At the LDA level, Cd substituting for Pb in Pd6ZnPb (space group P4/mmm) (1 in 4) (remark: doubtful: it includes the strain energy of another functional's geometry) shows a ΔE_sub of -0.06 eV. According to mBJ, the point defect Pb_Sb in pyrargyrite (Ag₃SbS₃) (site fraction 1/4) has a calculated widest band gap in the vicinity of the Fermi level of 0.649 eV and a calculated energy gap between occupied and unoccupied states of 0.000 eV. Measurements on undoped Ag3SbS3 (pyrargite, R3c) find an optical gap of 1.93 eV (single crystal, 300 K, absorption edge). According to PW91, ordered Sn₀.₅Ge₀.₅O₂(010) (space group P2₁/c, no. 14) (7.0-Å-thick slab) has an electron affinity (EA) of 6.28 eV. At the r²SCAN+D4 level, ordered InP₀.₅As₀.₅(112̄0) (space group R3m, no. 160) (8.5-Å-thick slab) shows an ionization potential of 5.30 eV. At the PBE level, the (11-20) surface of ScAgS2 (space group R3m) (3.7 Å film) shows a calculated minimum direct band gap of 2.058 eV. At the PBE level, the point defect Ag_Pd in PdPb₂ (space group I4/mcm, no. 140) (site fraction 1/8) shows a density of states within about 0.4 eV of the Fermi energy of 0.468 states/eV per atom. According to PBEsol, MgZnSn₂O₆ (space group R3, no. 146) has a lattice parameter along the a axis of 5.290 angstrom and a lattice constant c of 14.09 angstrom. According to r2SCAN, P substituting for As (site 7 of 8) in InGa3As4 (space group P3m1) (1 in 24) has a lattice parameter along the a axis of 4.063 angstrom, a lattice constant c of 26.91 angstrom, an average distance from the impurity site to the 4 nearest atoms of 2.410 angstrom and a ΔV/V (per-atom volumes) of -0.503 %. According to PBE+D3(BJ), the neutral point defect Sᵢ in ordered GaSe₀.₅S₀.₅ (space group R3m, no. 160) (52-atom host supercell, chemical potentials taken from the elemental phases) has a defect formation enthalpy ΔHf of 0.14 eV. According to PBE, Li₂HfO₃(010) (space group C2/c, no. 15) (8.9-Å-thick slab) (remark: doubtful: it includes the strain energy of another functional's geometry) has a surface energy of 2.49 J/m2. At the PBE level, a 2D form of PtS₂ (space group P3̄m1, no. 164) (3L) shows an ionization potential of 5.41 eV. At the HSE06@PBE level, ordered MgS₀.₅Se₀.₅(112̄0) (space group P3m1, no. 156) (10.4-Å-thick slab) shows a calculated band gap of 3.93 eV. According to SevenNet-0 (machine-learned potential), Ba₂HfRuO₆ (space group P4/mmm, no. 123) (remark: not the ground state) has an incompressibility of 153 GPa. At the PBEsol level, α-MoB₂(112̄0) (7.5-Å-thick slab) shows an electron work function of 5.32 eV. At the RPBE level, NaCl-type ScSb (remark: doubtful: it includes the strain energy of another functional's geometry) shows a ΔEf of -0.91 eV atom⁻¹. In experiments on it, the formation enthalpy is -224 kJ/mol, or -1.161 eV/atom (298 K, direct synthesis calorimetry). At the LDA level, a 2D form of alpha-MoTe₂ (2L) shows a calculated minimum direct band gap of 1.062 eV. As measured, bulk MoTe2 (P63/mmc) has a smallest direct gap of 1.06 eV (spectroscopic ellipsometry). According to r2SCAN, Cl substituting for C in HfZrC2 (space group R-3m) (1 in 32) has a lattice parameter along the a axis of 3.320 angstrom, a lattice constant c of 16.27 angstrom, an average distance from the impurity site to the 6 nearest atoms of 2.524 angstrom and a ΔV/V (per-atom volumes) of 1.299 %. At the r2SCAN level, a (101̄0)-oriented film of ZnO (slab thickness of about 14 Å) shows an ionization potential of 6.02 eV. According to PBEsol, ordered CdSe₀.₇₅S₀.₂₅ (space group P4̄3m, no. 215) has an atomic volume of 27.1 Å³/atom. At the PBEsol level, Y₂ScInAlN₅ (space group Imm2, no. 44) shows a ΔEf of -1.26 eV atom⁻¹. At the r²SCAN+D3(BJ)-ATM level, the point defect As_S (next to 1 Mo and 2 Ti) in TiMo₂TaS₈ (space group Pmm2, no. 25) (site fraction 1/32) shows a density of states within about 0.4 eV of the Fermi energy of 0.453 states/eV per atom. According to HSEsol, In₂GaN₃ (space group I4̄m2, no. 119) has a calculated minimum direct band gap of 0.844 eV. At the WC level, ordered Cs₀.₂K₀.₈(010) (space group C2/m, no. 12) (11.0-Å-thick slab) shows an electron work function of 0.87 eV. At the PBEsol level, a (100) film of NaHS (about 11 Å thick (on the ordered crystal's own axes), with Li for the outermost Na) shows an electron affinity (EA) of 2.69 eV.